| crystal | symmetry | system | theory | calculated maximum gap around the Fermi energy [eV] | calculated energy gap between occupied and unoccupied states [eV] | total magnetization of the cell [Bohr magnetons] | largest local magnetic moment (spin contribution) [Bohr magnetons] | experiment |
|---|---|---|---|---|---|---|---|---|
| gallium aluminum nitride Ga2AlN3 | Pm, monoclinic | V_Ga^0 (site 4 of 4), 48-atom supercell | HISS | 1.459 | 1.043 | 3 | 0.646 | Ga2AlN3 (alloy, P63mc): band gap = 4.09 eV (film, photoluminescence peak) |